HSE06 predicts that HfWSi in Pnma has a mean atomic volume of 16 Å3/atom.
r²SCAN predicts that Li2TlAsBr6 in R-3 has a mean atomic volume of 31 Å3/atom.
rigid-ion Morse (force field) predicts that SnO2 in Ibam has a mean atomic volume of 17 Å3/atom. Measurements on SnO2 (P42/mnm) find a volume of 11.97 Å³/atom (diffraction).
HSE06 gives AgCuCdGeSeS3 in P1 a mean atomic volume of 22 Å3/atom.